[GGA-PBEsol] Ca5CrNi2O8 (calcium chromium nickel oxide) [No. 123]: DOS within ~0.4 eV of EF = 0.380 states/eV per atom, spin polarization around the Fermi energy = -11.60 %, Hill-averaged shear modulus GH = 67.44 GPa, VRH-averaged elastic modulus E = 173.4 GPa, elastic stiffness c11 = 252.7 GPa, elastic stiffness c12 = 74.09 GPa
[GGA-PBEsol] Li7Mn5O12 [P2/m]: shortest Mn–neighbor distance in the first coordination shell = 1.879 Å, maximum first-shell bond length around manganese = 1.968 Å
[TASK] C8H6N2O2S4 [No. 2], at 2 GPa: theoretical Eg (direct) = 1.417 eV
[rVV10] MgCr2Cl6 (magnesium chromium chloride) [No. 12]: spin polarization around the Fermi energy = 100 %, largest atomic spin magnetic moment = 3.532 μ_B
[GGA-PBEsol] InGa4As3Sb2 [R3m]: formation enthalpy = -0.18 eV per atom
[GGA-PBEsol] Ba3Ta2CrO9 (barium tantalum chromium oxide) [No. 164], +2% uniaxial strain along [0001]: net spin moment = 0.13 μB per atom
[r²SCAN] Ni-Al-Ag-Cu compound Ni12AlAgCu2 [No. 2], +1.5% biaxial strain in the (010) plane: theoretical energy gap = 0.00 eV
[GGA-PBEsol] Ca2Ni2O5 (calcium nickel oxide) [No. 123], +2.4% biaxial strain in the (110) plane: theoretical energy gap = 0.00 eV
[HSE06+D3] CFN [No. 44] (remark: doubtful): V/N = 17.1 A^3/atom
[HSE] wurtzstannite Cu2ZnSiSe4, +1% biaxial strain in the (010) plane: theoretical energy gap = 1.66 eV; vs expt.: unstrained Cu2ZnSiSe4 (orthorhombic, wurtzite-derived, Pmn21): band gap 2.2 eV
[HSE] Mg-Zn compound Mg7Zn [No. 187]: theoretical energy gap = 0.00 eV
[r²SCAN] LaGaAsBi [No. 20], at 0.5 GPa: DOS within ~0.2 eV of EF = 0.076 states/eV per atom
[LDA (VWN)] alpha′-Ag3In [Pm-3m], +2.4% uniaxial strain along [110], other dimensions held: DOS within ~0.2 eV of EF = 0.304 states/eV per atom, average vF = 12.11 10⁵ m/s
[GGA-PBEsol] Ti12Cu3Ni [I4/mmm], -1% uniaxial strain along [110]: theoretical energy gap = 0.00 eV
[r²SCAN+rVV10] MnGeO4 [No. 12]: theoretical energy gap = 2.15 eV
[r²SCAN+rVV10+SOC] Ti-Au compound TiAu4 [No. 87], +1% biaxial strain in the (001) plane: theoretical energy gap = 0.00 eV
[MVS] V-Ta compound V8Ta [No. 139], +1.5% biaxial strain in the (001) plane: theoretical energy gap = 0.00 eV
[GGA-PBEsol] Hf-Nb-Sn compound HfNb2Sn [No. 11]: unit-cell edge length a = 4.308 Å, cell parameter along the b axis = 3.608 Å, cell parameter along the c axis = 10.30 Å, crystal density = 10.22 g cm⁻³, average nearest-neighbor distance = 2.832 Å, cell angle beta (conventional cell) = 101.2 °
[SevenNet-l3i5 (machine-learned potential)] Zr8C4N [No. 115]: softest optical mode frequency at q = 0 (negative if unstable) = 108.4 cm⁻¹
[vdW-DF2] Nd-Ni-Cu compound NdNi4Cu [No. 65], +1.5% biaxial strain in the (001) plane (remark: doubtful): DOS within ~0.2 eV of EF = 0.944 states/eV per atom, spin polarization around the Fermi energy = 18.12 %
[r²SCAN+rVV10] HfPt2Se5Te [P3m1], -1.5% biaxial strain in the (0001) plane: V/N = 23.2 A^3/atom
[r²SCAN] Pd3NiSn2Sb6 [R-3], on the lattice of Pd3AuSn2Sb6: average nearest-neighbor distance = 2.675 Å, ⟨d⟩ from the Ni site to its 6 NNs = 2.642 Å
[rev-vdW-DF2] Nb-Ir-Cu-Al compound NbIrCuAl5 [No. 156] (remark: doubtful: it includes the strain energy of another functional's geometry): formation enthalpy = -0.36 eV per atom
[GGA-PBEsol] Ca7Bi3O2 (calcium bismuth oxide) [No. 139]: formation enthalpy = -1.60 eV per atom
[BLYP] Rh-Pt-Cu-Al compound RhPtCuAl6 [No. 99]: theoretical energy gap = 0.00 eV
[GGA-PBEsol] Sn4GeSi3 [No. 8], +0.8% biaxial strain in the (001) plane: DOS within ~0.2 eV of EF = 0.064 states/eV per atom, strain energy = 1.005 meV/atom, average in-plane stress (σxx + σyy)/2 (tensile > 0) = 0.816 GPa
[GGA-PBEsol] Ti2Ru4Ni2Al3Si [No. 107], -1% biaxial strain in the (001) plane: V/N = 12.8 A^3/atom
[OFR2] fct CoPt, +1.5% biaxial strain in the (001) plane: net spin moment = 1.15 μB per atom; vs expt.: unstrained CoPt (P4/mmm): net moment 1.2 μB/atom
[GGA-PBEsol] NaMn3O6 (sodium manganese oxide) [No. 12]: V/N = 11.7 A^3/atom
[HSE] Au-Ag-Cd-In compound Au4Ag3CdIn [No. 1]: DOS within ~0.4 eV of EF = 0.236 states/eV per atom
[MS-B86bl] BaLaSn2O6 (barium lanthanum tin oxide) [No. 123]: theoretical energy gap = 0.00 eV
[r²SCAN+rVV10] Sc9Pd11 [I4/m], at 4 GPa: DOS within ~0.4 eV of EF = 0.589 states/eV per atom